Calculated properties

DFT-r2SCAN predicts that NbSc$_3$O in Pm$\bar{3}$m, no. 221 has a DOS near E$_F$ (about ±0.4 eV) of 1.035 states/eV per atom.
DFT-HSE06 gives a (001)-cut slab of Al$_2$IrSc (about 14 Å thick (on the ordered crystal's own axes)) a theoretical bandgap energy of 0.00 eV.
DFT-PBEsol predicts that a neutral B interstitial in Nb2Mo3 in R-3m (35-atom cell, Nb-rich) has a defect formation enthalpy ΔH$_f$ of 1.31 eV.
PET-OMat-S (machine-learned potential) gives the CoLa$_2$Ba(11$\bar{2}$0) surface in R$\bar{3}$m, no. 166 (8.1 Å film) a γ$_{surf}$ of 0.54 J/m^2.
DFT-PBEsol gives a Eu-for-Sr substitution in Sn$_2$Cu$_4$Sr in I4/mcm, no. 140 (1 in 4) a lattice parameter along the a axis of 8.048 Å, a c lattice constant of 7.757 Å, an avg. dopant–NN distance (18 neighbors) of 3.441 Å and a ΔV$_{atom}$/V$_{atom}$ of -0.611 %.
DFT-HSE06 predicts that Cd substituting for In in InGaS3 in P61 (1 in 6) (remark: doubtful: it includes the strain energy of another functional's geometry) has a substitution energy of 1.73 eV.
r2SCAN+D3(BJ) predicts that a sheet of ScClI2 in C2/m (2 layers) has a cleavage energy E$_{cl}$ of 0.17 J/m^2.
r2SCAN+rVV10 predicts that the cotunnite HfO$_2$(010) surface in Pnma, no. 62 (9.9 Å film) has a γ$_{surf}$ of 1.82 J/m^2.
r2SCAN+rVV10 gives Ca substituting for Na in NaC2O2 in P21/c (1 in 8) (remark: doubtful: it includes the strain energy of another functional's geometry) a substitution energy of -0.89 eV.
DFT-PBEsol gives P substituting for C (site 1 of 2) in Ti5C4O in R-3m (1 in 16) a DOS near E$_F$ (about ±0.4 eV) of 0.344 states/eV per atom.
DFT-r2SCAN predicts that a neutral Ti interstitial in Ti5Te8 in C2/m (26-atom cell, Te-rich) has a defect formation enthalpy ΔH$_f$ of 1.72 eV.
HSEsol predicts that the Cd$_2$MgSSe$_2$(010) surface in Immm, no. 71 (11.0 Å film) has a theoretical bandgap energy of 1.40 eV.
optPBE-vdW gives a neutral O interstitial in Ta3Pt in Pm-3n (32-atom cell) a DOS near E$_F$ (about ±0.4 eV) of 0.868 states/eV per atom.
DFT-r2SCAN predicts that Ru$_6$NbHf$_5$ in Immm, no. 71 has a DOS near E$_F$ (about ±0.4 eV) of 0.458 states/eV per atom.
DFT-PBEsol predicts that a neutral vacancy on the Ag sublattice in TiMo5IrAg in Pmm2 (32-atom cell, chemical potentials of the pure elements) has a defect formation enthalpy ΔH$_f$ of 1.68 eV.
vdW-DF3-opt1 predicts that the Tl$_3$Sr(111) surface in Pm$\bar{3}$m, no. 221 (11.3 Å film) (remark: doubtful: the cells may differ in a second way, such as a distortion that only some of them made, so their differences needn't come from the stated change) has a work function φ of 3.52 eV.
DFT-r2SCAN gives the TiSi$_3$C$_4$(010) surface in Cm, no. 8 (6.3 Å film) a valence band maximum below the vacuum level of 5.06 eV.
DFT-r2SCAN gives the Al$_3$Ni$_2$Pd(110) surface in P4/mmm, no. 123 (10.3 Å film) a γ$_{surf}$ of 1.61 J/m^2.
HSE06+D3(BJ) predicts that a neutral Sn-on-Hf antisite in HfZr2SnSe8 in P-3m1 (48-atom cell, from the pure elements) (remark: doubtful: it includes the strain energy of another functional's geometry) has a defect formation enthalpy ΔH$_f$ of 3.80 eV.
DFT-HSE06 gives a Ga-for-Sn substitution in SnAu$_2$Cs$_2$S$_4$ in C2/c, no. 15 (1 in 4) a theoretical largest energy gap near the Fermi level of 1.531 eV, a theoretical ε(lowest unoccupied) − ε(highest occupied) of 1.390 eV, a M$_{tot}$ per cell of 1 μB and a maximum site-projected spin moment of 0.327 μB.
DFT-PBEsol gives a neutral Pd interstitial in K2PdS2 in Cmc21 (30-atom cell) a theoretical largest energy gap near the Fermi level of 0.831 eV and a theoretical ε(lowest unoccupied) − ε(highest occupied) of 0.831 eV.
MS-PBEl predicts that a Zr-for-Hf substitution in Nb$_2$HfP in Cmcm, no. 63 (1 in 6) has a DOS near E$_F$ (about ±0.4 eV) of 0.496 states/eV per atom.
SCAN gives Cd$_2$K$_2$STe$_2$ in C2/m, no. 12 (remark: doubtful: it includes the strain energy of another functional's geometry) a formation energy from the elements of -0.93 eV/atom.
DFT-HSE06 gives the In$_2$CuAgSe$_4$(100) surface in I$\bar{4}$2m, no. 121 (8.9 Å film) a theoretical bandgap energy of 1.05 eV. In the lab, In2CuAgSe4 (alloy, I-42d) shows a band gap of 1.14 eV (film, optical absorption).